Task: estimate the PBEsol result for paraelectric BaAl₂O₄ ((0001) in-plane biaxial strain of +1.2%).
Answer: calculated band gap 3.8 eV
When unstrained BaAl2O4 (P63) is measured, the band gap is 5.8 eV (approximate).

Q: What does HSE06 give for FeCoPd₆ (space group P4/mmm) (at a pressure of 10 GPa)?
A: The calculated band gap is 0.0 eV.

Task: estimate the HSE06+D3 result for C₉H₄IN₃S₂ (space group P2₁/c).
Answer: calculated band gap 2.3 eV

Q: What does HSE06 give for Pd₂In₃Bi (space group Fmm2)?
A: The calculated band gap is 0.0 eV.

Q: What does HSE06 give for MoZrTi₂O₈ (space group P422) (at a pressure of 1.5 GPa)?
A: The calculated band gap is 1.8 eV.

Task: estimate the HSE06 result for Cd₅HgS₃TeSe₂ (space group Cm) ((001) in-plane biaxial strain of -1.6%).
Answer: calculated band gap 1.0 eV

Q: What does PBEsol give for RbNbS3 (space group Amm2) (on the lattice of KNbS3)?
A: The calculated band gap is 0.0 eV.

Q: What does r²SCAN give for RuWO₅ (space group Amm2)?
A: The calculated band gap is 0.0 eV.

Q: What does N12-SX give for NiO (space group Pm3̄m) (remark: not the ground state)?
A: The calculated band gap is 0.0 eV.
Experimentally, NiO (rocksalt (cubic), Fm-3m) has a band gap of 4.3 eV.

Task: estimate the HSE06 result for GeTeF₆ (space group R3̄) (at a pressure of 15 GPa).
Answer: calculated band gap 3.3 eV

Task: estimate the HSE06 result for YPb₃ (space group Pm3̄m) (at the lattice parameters of CaPb₃).
Answer: calculated band gap 0.0 eV
In experiments on unstrained YPb3 (L1_2, Pm-3m), the band gap is 0 eV (a metal, no gap).

Task: estimate the HSE06 result for SrNiSe₃ (space group P6₃mc).
Answer: calculated band gap 0.0 eV